r²SCANh predicts that LaMnSbO6 in P312, trigonal has a computed band gap of 4.1 eV. DD-r²SCANH with spin-orbit coupling gives Te2O5 in P2_1, monoclinic a computed band gap of 4.1 eV. HSE06 gives BiTiO3Br in C2/m, monoclinic a computed band gap of 3.4 eV. DD-r²SCANH gives Ca2MgSi2O7 in P-42_1m, tetragonal a computed band gap of 8.4 eV. When it is measured, the optical gap is 7.0 eV (roughly, between 10 K and room temperature, from the excitation spectra of Eu²⁺). HSE06 gives BaSiN2 in Cmce a computed band gap of 4.1 eV. In experiments on BaSiN2 (Cmce), the optical gap is 4.1 eV (roughly, at an unstated temperature). r2SCAN gives Al2Te3 in Cc, monoclinic a computed band gap of 1.8 eV. In the lab, Al2Te3 (phase not stated) shows a band gap of 2.5 eV. HSE06 predicts that Fe4Ta2O9 in P-1, triclinic has a computed band gap of 2.7 eV. HSE06 predicts that PbZn16Si7O40 in Cm, monoclinic has a computed band gap of 3.1 eV. HSEsol predicts that PbCd23Be6Se30 in P1, triclinic has a computed band gap of 1.4 eV. r2SCAN predicts that Sr4SnO6 in R-3c has a computed band gap of 3.7 eV. an optimally tuned hybrid with spin-orbit coupling predicts that CsCd4As3 in P4/mmm, tetragonal has a computed band gap of 0.8 eV. HSE06 gives spinel Mg2SiO4 a computed band gap of 7.0 eV. Experimentally, Mg2SiO4 (forsterite, Pnma) has a band gap of 7.8 eV. r2SCAN predicts that fergusonite HoTaO4 in C2/c, monoclinic (remark: 4f levels left out) has a computed band gap of 4.7 eV. DD-r²SCANH with spin-orbit coupling gives Rb2WSe4 in Pnma a computed band gap of 2.6 eV. DD-r²SCANH with spin-orbit coupling gives defect chalcopyrite HgGa2Te4 in I-4 a computed band gap of 1.3 eV. HSE06 predicts that TiSiO4 in F-43m, cubic has a computed band gap of 6.0 eV. HSE06 predicts that Li2W2O7 in P-1, triclinic has a computed band gap of 5.1 eV. As measured, it has a band gap of 4.03 eV (powder, UV-Vis diffuse reflectance). r²SCAN+rVV10 gives B6P in R-3m, rhombohedral a computed band gap of 2.6 eV. Measurements on it find a band gap of 3.3 eV (boron carbide type, 300 K, indirect, E perpendicular to c, optical absorption). r2SCAN predicts that CuGa2AsTe2 in I-4m2, tetragonal has a computed band gap of 0.3 eV. r2SCAN gives Ni20Al3B6 in Fm-3m a computed band gap of 0.0 eV. r²SCAN+rVV10 gives WTe2 in Pmn21 a computed band gap of 0.0 eV. Experimentally, WTe2 (1T' monolayer, Pmn21) has a band gap of 0.06 eV (monolayer, film, ARPES). HSE06 predicts that ordered ZnTe0.75Se0.25 in I-42m, tetragonal has a computed band gap of 2.2 eV. HSE06 gives Ba2Cd2(PO4)2(SeO3) in P2_1/c, monoclinic a computed band gap of 5.7 eV. rev-vdW-DF2 gives rutile SnO2 a computed band gap of 0.8 eV. Experiment gives it a band gap of 3.7 eV (rutile). r²SCAN+rVV10 gives V4O5F7 in P1 a computed band gap of 0.3 eV. r²SCAN+D4 gives Nb2Se2S in P2_1/m, monoclinic a computed band gap of 0.0 eV. HSE06 predicts that BaCa2Ga6O12 in P-6, hexagonal has a computed band gap of 4.9 eV. r²SCAN+rVV10 gives Bi7Ge8NbTe20 in Cm a computed band gap of 0.1 eV. G0W0 with spin-orbit coupling gives Ag2InBS4 in I-4, tetragonal a computed band gap of 2.2 eV. HSE06 gives beta-MgSO4 a computed band gap of 7.9 eV. HSE06 gives GeS2 in I-42d a computed band gap of 3.7 eV. Experiment gives GeS2 (phase not stated) a band gap of 3.4 eV. HSE06 gives PrGaO3 in Pnma (remark: 4f levels left out) a computed band gap of 5.5 eV.